ZB InAs: theory against experiment

Thermal expansion at 300 K
- expt.: 4.52 10⁻⁶/K (300 K)
- expt.: 4.5 10⁻⁶/K (zincblende, 300 K)
- calculated, PBEsol: 5.011 10⁻⁶/K
- calculated, PBE: 6.487 10⁻⁶/K
- calculated, r²SCAN+rVV10: 4.9 10⁻⁶/K
- calculated, PET-OMAD-S (machine-learned potential): 6.099 10⁻⁶/K

Band gap
- expt.: 0.36 eV (cubic, 300 K)
- calculated, PBEsol: 0.00 eV
- calculated, B3LYP, on the r²SCAN+rVV10 structure: 0.52 eV
- calculated, HSEsol: 0.37 eV
- calculated, r2SCAN: 0.08 eV
- calculated, r²SCAN with spin-orbit coupling, on the r²SCAN+rVV10 structure: 0.00 eV
- calculated, TASK, on the r²SCAN+rVV10 structure: 0.68 eV
- calculated, revTPSS: 0.00 eV
- calculated, HSE06 with spin-orbit coupling: 0.30 eV
- calculated, PBE: 0.00 eV
- calculated, mBJ: 0.60 eV
- calculated, LDA: 0.00 eV
- calculated, vdW-DF2: 0.00 eV
- calculated, QSGW with the vertex, on the r²SCAN+rVV10 structure: 0.45 eV
- calculated, PBEsol+D3(BJ)-ATM: 0.00 eV

Lattice constant a
- expt.: 6.05 Å (zinc blende)
- expt.: 6.06 Å (cubic)
- calculated, B3LYP: 6.21 Å
- calculated, rev-vdW-DF2: 6.144 Å
- calculated, rVV10: 6.217 Å
- calculated, LDA: 6.027 Å
- calculated, r2SCAN: 6.109 Å
- calculated, PBE: 6.188 Å
- calculated, optB86b-vdW: 6.13 Å
- calculated, revPBE: 6.235 Å
- calculated, PBE0: 6.101 Å
- calculated, SCAN: 6.098 Å
- calculated, AM05: 6.1 Å
- calculated, optB88-vdW: 6.168 Å
- calculated, HSE06: 6.109 Å
- calculated, PBEsol: 6.088 Å